With MACE-MPA-0 (machine-learned potential), we obtain for Cd at the Al position (next to 8 Al and 4 Ga) in AlGa (Pm, no. 6) (1 in every 16 substituted) (remark: doubtful: it relaxed to a cell whose proportions differ from the given one's by over 8%) a substitution energy of 0.35 eV.
With PET-MAD-S 1.6+D3(BJ) (machine-learned potential), we obtain for InScN2 (Cm, no. 8) a cell volume per atom of 11.8 Å³/atom.
With PBEsol, we obtain for a neutral Sc-on-Cu antisite defect (6-fold site) in AlScCu2O4 (P2/m, no. 10) (32-site supercell, all Δμ = 0 relative to the elemental phases) a formation energy E_f of -1.14 eV.
Calculations on a (11-20) slab of NbTiN2 (P3m1, no. 156) (6.4 Å thick layer) with PBEsol yield a calculated bandgap energy of 0.00 eV.
Calculations on a (010) slab of FeCo (Cmmm, no. 65) (4.0 Å thick layer) with PBEsol yield a net magnetization of 2.28 μB per atom.
Measurements on MgO (Fm-3m) find an ionisation energy of 9.1 eV (UPS). Calculations on a (001) slab of magnesia (16.8 Å thick layer) with r2SCAN yield an ionization potential of 5.47 eV.
With LDA, we obtain for a (100) slab of lithium tantalate (Cmcm, no. 63) (13.2 Å thick layer) (remark: doubtful: it includes the strain energy of another functional's geometry) a specific surface energy of 0.39 J/m².
Calculations on a 2D slab of In3Se2S (Cm, no. 8) (thickness 1 layer) with PBE+D3(BJ) yield a cleaving energy of 0.31 J/m².
Calculations on a (11-20) slab of AlInPSb (R3m, no. 160) (10.7 Å thick layer) with PBEsol yield an ionization potential of 5.02 eV.
Calculations on Bi6SrBa (P4/mmm, no. 123) with PBEsol yield a D(E) averaged from about 0.4 eV below to about 0.4 eV above EF of 0.546 states/eV per atom.
Calculations on a (11-20) slab of Ge3Si2C3 (P3m1, no. 156) (8.2 Å thick layer) with PBE yield a D(E) averaged from about 0.2 eV below to about 0.2 eV above EF of 0.265 states/eV per atom.
Calculations on a (11-20) slab of Cu2CaSrSb2 (P-3m1, no. 164) (4.5 Å thick layer) with PBE yield a mean nearest-neighbor separation of 2.689 Å, a height difference between the highest and lowest nuclei in the film of 2.558 Å and a minimum distance between any two atoms of 2.547 Å.
With HSE06, we obtain for a (100) slab of manganese selenite (Pnma, no. 62) (6.0 Å thick layer) (remark: not the ground state) an electron affinity of 3.11 eV.
With MACE-MPA-0 (machine-learned potential), we obtain for Ta3NbO8 (C2/m, no. 12) a formation energy per atom of -2.72 eV per atom.
With PBE, we obtain for a neutral missing B atom in TiTaB4 (P6/mmm, no. 191) (cell size N_atoms = 24) a D(E) averaged from about 0.4 eV below to about 0.4 eV above EF of 0.166 states/eV per atom.
With PBE, we obtain for MoW2O9 (P-3m1, no. 164) a unit-cell parameter a of 5.407 Å, a lattice constant c of 6.620 Å, a volumetric mass density of 6.021 g/cc, a mean nearest-neighbor separation of 1.910 Å and an average nearest-neighbor distance around W (CN = 6) of 1.914 Å.
With MACE-MPA-0 (machine-learned potential), we obtain for the (110) surface of chalcopyrite CuInS2 (I-42d) (3.9 Å film) a specific surface energy of 0.34 J/m².
Calculations on Pt2GeSi (Pmn2_1, no. 31) with rSCAN yield a D(E) averaged from about 0.2 eV below to about 0.2 eV above EF of 0.230 states/eV per atom.
In experiments on TiO2 (P42/mnm), the ionisation energy is 7.36 eV (single crystal, (001) face, photoelectron spectroscopy). With PBEsol, we obtain for a (001) slab of titania(B) (12.5 Å thick layer) an ionization potential of 6.95 eV.
With PBEsol, we obtain for the (11-20) surface of In2Ga3P5 (R3m) (5.9 Å film) a specific surface energy of 0.78 J/m².
Calculations on S at the Sb position in CdKSb (P4/nmm, no. 129) (1 in every 8 substituted) with TPSS (remark: doubtful: it includes the strain energy of another functional's geometry) yield a substitution energy of -0.44 eV.
Calculations on the (11-20) surface of NaInS2 (R-3m) (5.7 Å film) with HSE06@PBE yield a calculated lowest direct bandgap of 2.451 eV.
Calculations on SnZn3MgSiO8 (R3m, no. 160) with HSE06 yield a calculated bandgap energy of 3.48 eV.
With PBEsol, we obtain for a 2D slab of platinum(IV) sulfide (P-3m1, no. 164) (thickness 1 layer) (remark: doubtful: it includes the strain energy of another functional's geometry) a formation energy per atom of -0.40 eV per atom.
Calculations on Ga at the Si position (next to 4 C) in Si2CGe (R3m, no. 160) (1 in every 16 substituted) with PBE yield a unit-cell parameter a of 3.462 Å, a lattice constant c of 35.86 Å, an average distance from the dopant site to its 4 nearest neighbors of 2.154 Å and a per-atom volume change ΔV/V0 of 1.151 %.
As measured, bulk Mg2Ge (antifluorite, Fm-3m) has a smallest direct gap of 1.64 eV (E0 transition at k = 0, tentative assignment, electroreflectance). Calculations on the (111) surface of antifluorite Mg2Ge (Fm-3m) (7.3 Å film) with HSE06@PBE yield a calculated lowest direct bandgap of 1.320 eV.
With PBEsol, we obtain for a neutral missing Se atom (next to 2 Pb and 4 Sn) in PbSnSe2 (P4/mmm, no. 123) (cell size N_atoms = 32) a mean radial displacement of the defect's first coordination shell (positive outward) of -0.090 Å and a maximum change in position of a host atom of 0.210 Å.
Calculations on a neutral missing Si atom (site 2 of 2) in SnSi4Ge5 (Cm, no. 8) (30-site supercell, all Δμ = 0 relative to the elemental phases) with PBE (remark: doubtful: it includes the strain energy of another functional's geometry) yield a formation energy E_f of 1.96 eV.
With PBEsol, we obtain for Hf substituting for Nb in NbVO5 (Cm) (1 in 4) (remark: doubtful) a substitution energy of 0.28 eV.
With r2SCAN, we obtain for a (010) slab of cadmium tetraphosphide (P2_1/c, no. 14) (10.2 Å thick layer) (remark: doubtful: the cells may differ in a second way, such as a distortion that only some of them made, so their differences needn't come from the stated change) an electron affinity of 4.19 eV.
Calculations on the (001) surface of TaW2Mo (C2/c) (9.0 Å film) with PET-OMat-S (machine-learned potential) yield a specific surface energy of 2.94 J/m².
Calculations on a (110) slab of iron monoaluminide (Pm-3m, no. 221) (8.0 Å thick layer) with PBEsol yield a specific surface energy of 2.22 J/m².